First-principles data

crystal, symmetry, system, method, remark, electron affinity χ [eV], measured
Al2CS, "R3m, #160", "(11-20) surface plane, film thickness 6.8 Å", DFT-LDA, -, 4.01, -
KI, "Pm-3m, #221", "(110) surface plane, film thickness 9.2 Å", PBEsol+D3, -, 2.16, KI (Fm-3m): electron affinity 1.1 eV
orthorhombic GeS, -, "two-dimensional crystal, 4L", rev-vdW-DF2, -, 3.80, GeS (Pnma): electron affinity 4.11 eV (photoemission ionisation energy minus band gap)
SnPS3, -, "lead atom occupying a tin lattice site in a sheet, site fraction 1/6", HSE06@PBE, -, 3.89, -
Hf4S3Se5, -, sheet, DFT-LDA, -, 5.36, -
Al2O3, "R-3, #148", "(11-20) surface plane, film thickness 4.8 Å", GGA-PBEsol, -, 3.52, Al2O3 (phase not stated): electron affinity 1.92 eV
Al3PAsSb, "P3m1, #156", "(11-20) surface plane, film thickness 4.1 Å", DFT-LDA, -, 3.86, -
CsLiTeO4, "I-4, #82", "(100) surface plane, film thickness 6.0 Å", GGA-PBE, -, 2.74, -
InGaS2, R3m, "sheet, 1 layer", HSE06@PBE, doubtful, 3.93, -
α-CuInSe2, -, "(110) surface plane, film thickness 6.1 Å", r²SCAN, -, 4.36, "CuInSe2 (chalcopyrite, I-42d): electron affinity 4.58 eV (300 K)"
tetradymite-type Sb2SeTe2, R-3m, "sheet, 2 layers", HSE, -, 4.31, -
InN, F-43m, "(110) surface, 7.0 Å film", GGA-PBE, -, 4.40, InN (P63mc): electron affinity 5.8 eV
Al2PAs, Pmn21, "(100) surface, 7.9 Å film", GGA-PBEsol, -, 4.42, -
ordered InSe0.5S0.5, "R3m, #160", "two-dimensional crystal, 2L", HSE06@PBE, doubtful, 4.61, -
rutile SnO2, -, "(100) surface plane, film thickness 9.5 Å", GGA-PBEsol, -, 6.53, SnO2 (P42/mnm): electron affinity 4.45 eV
diamond (C), -, "(111) surface plane, H-capped slab of thickness 10.3 Å", DFT-LDA, -, 1.04, -
Al4PN3, -, two-dimensional crystal, HSE, -, 2.81, -
Si3GeSn2, "Imm2, #44", "(100) surface plane, H-capped slab of thickness 6.2 Å", HSE06@PBE, -, 3.28, -
CaMg2Sb2, "P-3m1, #164", "(0001) surface plane, film thickness 7.5 Å", PBE+D3(BJ), -, 2.50, -
PtPdSe4, "P21/c, #14", "(010) surface plane, film thickness 8.9 Å", GGA-PBE, -, 4.43, -
GaAlO3, "R-3, #148", "(0001) surface plane, film thickness 13.4 Å", PBE+D4, -, 3.21, -
2H-SnS2, -, "two-dimensional crystal, 3L", optB86b-vdW, -, 5.38, "SnS2 (P-3m1): electron affinity 4.16 eV (single crystal, 300 K, slight surface contamination, possible band bending, XPS and IPES)"
PbSn3O4, "P4mm, #99", "two-dimensional crystal, 1L", PBE+D3(BJ), doubtful, 1.98, -
Sb2Te3, Pnma, "sheet, 1 layer", HSE03, -, 3.97, -